formula; symmetry; method; remark; volume [Å³ per atom]; experiment
A15 Nb3Ge; Pm-3n; optB86b-vdW; -; 17; volume 17.25 Å³/atom (diffraction)
tetragonal Ti2Sm2O5S2; I4/mmm; DFT-LDA; -; 15; volume 15.22 Å³/atom (diffraction)
tetragonal Na3PS4; P-421c; MS2; -; 21; volume 21.44 Å³/atom (300 K, diffraction)
hexagonal RbScSe2O6; P63mc; optB88-vdW; -; 16; volume 16.57 Å³/atom (298 K, diffraction)
pyrite-type NiS2; Pa-3; optB88-vdW; -; 15; volume 15.33 Å³/atom (diffraction)
CuFeS2; I-42d; HSEsol; -; 18; volume 18.22 Å³/atom (diffraction)
orthorhombic CrAs; -; PBE+U; -; 18; volume 15.57 Å³/atom (diffraction)
tetragonal PbTl4Te3; I4/mcm; PBE0; -; 33; volume 31.96 Å³/atom (diffraction)
L12 Pd3Y; -; r2SCAN+D4; -; 17; volume 16.83 Å³/atom (diffraction)
Sr2ZnSn2OS6; P-421m; r2SCAN meta-GGA; -; 25; -
hexagonal ReK2H9; P-62m; DFT (PBE); -; 12; volume 12.30 Å³/atom (diffraction)
C14 Al2Hf; P63/mmc; r2SCAN meta-GGA; -; 17; -
ScNi; Pm-3m; BEEF-vdW; -; 16; volume 15.94 Å³/atom (diffraction)
monoclinic CoPS3; C2/m; RPBE; it relaxed far from the starting structure; 24; -
C15 Co2Zr; -; vdW-DF3-opt2; -; 13; volume 13.89 Å³/atom (diffraction)
rhombohedral Sn4As3; R-3m; SCAN; -; 25; volume 24.76 Å³/atom (diffraction)
hexagonal Cs2W3O12Te; P63; BLYP; -; 18; volume 16.03 Å³/atom (296 K, diffraction)
hexagonal Al3Pd2Sm; P6/mmm; BLYP; -; 19; volume 17.76 Å³/atom (diffraction)
FeB-type MnB; Pnma; RPBE; -; 9; volume 8.59 Å³/atom (300 K, diffraction)
GdScS3; Pnma; DFT (PBE); -; 22; volume 21.24 Å³/atom (diffraction)
spinel Rh2CuS4; -; HSE06+D3; -; 16; volume 16.76 Å³/atom (diffraction)
C1b SnPtMn; -; MACE-MPA-0 (a learned potential that was trained on PBE), at its own relaxed structure and not DFT's; -; 20; volume 20.48 Å³/atom (diffraction)
delta-YH2; Fm-3m; DFT (PBE); -; 12; volume 12.02 Å³/atom (diffraction)
bertrandite Be4Si2O9H2; -; BLYP; -; 9; volume 8.94 Å³/atom (diffraction)
monoclinic TiS3; P21/m; PBE0; -; 20; volume 18.12 Å³/atom (293 K, diffraction)
xenotime TmPO4; -; PBEsol, at 300 K with vibrations, on the crystal relaxed again in that; -; 12; volume 11.62 Å³/atom (diffraction)
diopside (MgCaSi2O6); -; DFT (PBEsol); -; 11; volume 10.96 Å³/atom (297 K, diffraction)
triclinic BiAgP2S6; P-1; OFR2; -; 22; volume 21.67 Å³/atom (293 K, diffraction)
akimotoite (MgSiO3); R-3; BEEF-vdW; -; 9; volume 8.75 Å³/atom (diffraction)
tetragonal perovskite TiPbO3; -; revTPSS; -; 13; volume 12.66 Å³/atom (90 K, diffraction)
K3Cu3Th2S7; Cmcm; r2SCAN+rVV10; -; 23; K3Cu3Th2S7 (Pbcn): volume 23.32 Å³/atom (273 K, diffraction)
orthorhombic Sb2Se3; -; HSE06 hybrid DFT; -; 29; volume 27.09 Å³/atom (diffraction)